Computed values

YScGa2N4 (space group P4mm) / r²SCAN (remark: doubtful) / electron effective mass: 0.33 m_e
ordered Hf2Ga0.5Al0.5N (space group P-6m2) / HSE06 / density of states within about 0.2 eV of the Fermi level: 0.282 states/eV per atom
Ga7P5Sb2 (space group R3m) / PBEsol / elastic constant C44: 37.34 GPa / Poisson's ratio (Hill average): 0.258 / Vickers hardness (empirical estimate): 6.149 GPa / longitudinal speed of sound in a polycrystal: 5.154 km/s / transverse speed of sound in a polycrystal: 2.943 km/s / elastic Debye temperature: 345.6 K
Hg6SeTe5 (space group P3m1), on the lattice of Cd6SeTe5 / r²SCAN / mean distance to the nearest neighbour: 2.794 Å / mean distance from the Hg site to its 4 nearest neighbours: 2.811 Å
CsRbAuSb (space group P21/m) / AM05 / calculated smallest direct gap: 0.979 eV
NiAs-type scandium monotelluride, +1.5% uniaxial strain along [11-20] / TM (remark: doubtful) / mean Fermi velocity: 3.141 10⁵ m/s
B3 magnesium sulphide / revPBE0 / calculated band gap: 5.4 eV
Ag2ZnGeS4 (space group I-42m) / r2SCAN+D3(BJ)-ATM / formation energy: -0.5 eV/atom [lab value: Ag2ZnGeS4 (phase not stated): formation enthalpy -448.9 kJ/mol (298.15 K, from equilibrium with GeS, Ge and ZnS, extrapolated from about 500 K, EMF of galvanic cells)]
AlB4N5 (space group I-4m2) / RPA@r2SCAN / formation energy: -1.2 eV/atom
ScNbIn (space group I4mm) / HSE03 / density of states within about 0.2 eV of the Fermi level: 0.581 states/eV per atom / mean Fermi velocity: 3.433 10⁵ m/s
ordered Sr0.5Ca0.5YAu2Zn2 (space group C2/m), +1.2% biaxial strain in the (001) plane / HISS / volume: 23 Å³/atom
Cs2AgRhCl6 (space group P-3m1) / PET-OMAD-S (machine-learned potential) / shear modulus (Hill average): 4.09 GPa / Young's modulus (Hill average): 10.65 GPa / elastic constant C11: 23.88 GPa / elastic constant C12: 6.58 GPa / elastic constant C13: 1.29 GPa / elastic constant C33: 17.23 GPa
paratellurite (tellurium dioxide), -1.2% uniaxial strain along [100] / r²SCAN / lowest optical phonon at the zone centre (negative if imaginary): 57.28 cm⁻¹ / mean electronic relative permittivity: 5.007 / long-wavelength refractive index (mean over directions): 2.238 [lab value: unstrained TeO2 (P41212): refractive index 2.35; unstrained TeO2 (alpha, tetragonal paratellurite, P41212): electronic permittivity 5.38 (single crystal, along c, 300 K, FT-IR reflectance)]
SrAu2Si2 (space group I4/mmm) / HSE06 / volume: 20 Å³/atom [lab value: volume 19.36 Å³/atom (diffraction)]
K2CdTe2 (space group Ibam) / TPSSh / calculated smallest direct gap: 2.665 eV
hexagonal cadmium(II) sulfide / AM05 / lowest optical phonon at the zone centre (negative if imaginary): 46.82 cm⁻¹
Hf2NbC3 (space group P-3m1) / HSE06 (remark: without LO-TO splitting) / highest zone-center phonon: 670 cm-1
H2BiSbS4 (space group Cm) / vdW-DF3-opt1 / formation energy: -0.3 eV/atom
ordered NaMgSb0.5P0.5 (space group P4mm), 1 + 1 superlattice / PBEsol / electron effective mass: 0.20 m_e
SnGe3C4 (space group Amm2) / r²SCAN / density: 5.891 g/cm³ / mean distance to the nearest neighbour: 1.988 Å / lattice constant a: 3.303 Å / lattice constant b: 7.996 Å / lattice constant c: 8.211 Å / mean distance from Ge to its 4 nearest neighbours: 2.002 Å
A15 Nb3Sb, at 4 GPa / HSE06 (remark: doubtful) / density of states within about 0.2 eV of the Fermi level: 0.222 states/eV per atom
ordered ZrSn0.5Ge0.5O4 (space group Cmmm) / PET-OMAD-S (machine-learned potential) (remark: without LO-TO splitting) / highest zone-center phonon: 755 cm-1
Ag2HgSiS4 (space group Pmn21) / PBEsol / lowest optical phonon at the zone centre (negative if imaginary): 25.07 cm⁻¹
Sc2In2Al3N7 (space group R3m) / PBEsol / bulk modulus: 218 GPa